Calculated properties

CsZr2P2 (space group I4/mmm) by PET-OMat-S (machine-learned potential) (remark: without LO-TO splitting) -> highest phonon wavenumber at q = 0 (without LO–TO splitting) 326 cm⁻¹
half-Heusler ZrCoAs by PBE (remark: without LO-TO splitting) -> highest phonon wavenumber at q = 0 (without LO–TO splitting) 245 cm⁻¹
Mg4Ta2S9 (space group P-3c1) by MACE-MPA-0 (machine-learned potential) (remark: without LO-TO splitting) -> highest phonon wavenumber at q = 0 (without LO–TO splitting) 402 cm⁻¹
GeSi₃ (space group P3m1), +1.2% biaxial strain parallel to (0001) by PBEsol (remark: without LO-TO splitting) -> highest phonon wavenumber at q = 0 (without LO–TO splitting) 478 cm⁻¹; vs observed: Si0.75Ge0.25 (diamond-type random alloy, Fd-3m): highest zone-centre phonon 502 cm⁻¹ (film, 300 K, Raman scattering)
α-lithium metaaluminate, +1% biaxial strain parallel to (0001) by rigid-ion Morse (force field) (remark: without LO-TO splitting) -> highest phonon wavenumber at q = 0 (without LO–TO splitting) 837 cm⁻¹
HgZn₃S₄ (space group Pm) by r2SCAN (remark: without LO-TO splitting) -> highest phonon wavenumber at q = 0 (without LO–TO splitting) 340 cm⁻¹
Si₂GeSn (space group P-4m2), -2% biaxial strain parallel to (001) by revPBE (remark: without LO-TO splitting) -> highest phonon wavenumber at q = 0 (without LO–TO splitting) 378 cm⁻¹
WMo (space group Cmme), -1% biaxial strain in the (010) plane by MACE-MPA-0 (machine-learned potential) (remark: without LO-TO splitting) -> highest phonon wavenumber at q = 0 (without LO–TO splitting) 244 cm⁻¹
Ga₃PAsSb (space group P3m1) by PBEsol (remark: without LO-TO splitting) -> highest phonon wavenumber at q = 0 (without LO–TO splitting) 348 cm⁻¹
WRuIrCo (space group Pmmm), under uniaxial strain of -1.5% in the [100] direction by MACE-MPA-0 (machine-learned potential) (remark: without LO-TO splitting) -> highest phonon wavenumber at q = 0 (without LO–TO splitting) 208 cm⁻¹
ZrPCl (space group P3m1) by PET-OMat-S+D3(BJ) (machine-learned potential) (remark: without LO-TO splitting) -> highest phonon wavenumber at q = 0 (without LO–TO splitting) 353 cm⁻¹
tin(IV) selenide (SnSe₂), two-dimensional structure, ε_biax = +1% in plane by PBE (remark: without LO-TO splitting) -> highest phonon wavenumber at q = 0 (without LO–TO splitting) 245 cm⁻¹
SnSi₅ (space group P3m1), under +1.2% shear between [0001] and [11-20] by GFN1-xTB (tight binding) (remark: without LO-TO splitting) -> highest phonon wavenumber at q = 0 (without LO–TO splitting) 468 cm⁻¹
SiGe (space group P3m1), +3.6% biaxial strain parallel to (0001) by PET-OMAD-S (machine-learned potential) (remark: without LO-TO splitting) -> highest phonon wavenumber at q = 0 (without LO–TO splitting) 436 cm⁻¹; vs observed: Si0.5Ge0.5 (diamond-type random alloy, Fd-3m): highest zone-centre phonon 490 cm⁻¹ (film, 300 K, Raman scattering)
GaNbC2 (space group P63mc) by PBE (remark: without LO-TO splitting) -> highest phonon wavenumber at q = 0 (without LO–TO splitting) 776 cm⁻¹
FeMnNiPt (space group P4/mmm) by MACE-MPA-0 (machine-learned potential) (remark: without LO-TO splitting) -> highest phonon wavenumber at q = 0 (without LO–TO splitting) 259 cm⁻¹
lithium selenogallate (LiGaSe₂) (space group R3m) by SevenNet-0 (machine-learned potential) (remark: without LO-TO splitting) -> highest phonon wavenumber at q = 0 (without LO–TO splitting) 350 cm⁻¹
HfSi₅N₈ (space group Pm) by GFN1-xTB (tight binding) (remark: without LO-TO splitting) -> highest phonon wavenumber at q = 0 (without LO–TO splitting) 964 cm⁻¹
BaAlSiH (space group P3m1), -0.5% biaxial strain parallel to (0001) by PBE (remark: without LO-TO splitting) -> highest phonon wavenumber at q = 0 (without LO–TO splitting) 1241 cm⁻¹
InGaS₂ (space group P-6m2), +1.5% biaxial strain parallel to (0001) by MACE-MPA-0+D3(BJ) (machine-learned potential) (remark: without LO-TO splitting) -> highest phonon wavenumber at q = 0 (without LO–TO splitting) 314 cm⁻¹
double perovskite cesium sodium indium chloride, +0.8% biaxial strain parallel to (001) by PBEsol (remark: without LO-TO splitting) -> highest phonon wavenumber at q = 0 (without LO–TO splitting) 282 cm⁻¹; vs observed: unstrained Cs2NaInCl6 (Fm-3m): highest zone-centre phonon 294.6 cm⁻¹ (single crystal, Raman spectroscopy)
BNbO₄ (space group Cmmm) by rev-vdW-DF2 (remark: without LO-TO splitting) -> highest phonon wavenumber at q = 0 (without LO–TO splitting) 1533 cm⁻¹
Mg₅S₄Se (space group R3m) by PET-MAD-S 1.6 (machine-learned potential) (remark: without LO-TO splitting) -> highest phonon wavenumber at q = 0 (without LO–TO splitting) 410 cm⁻¹
Hg₅Se₄Te (space group I-4m2) by Stillinger-Weber (force field) (remark: without LO-TO splitting) -> highest phonon wavenumber at q = 0 (without LO–TO splitting) 213 cm⁻¹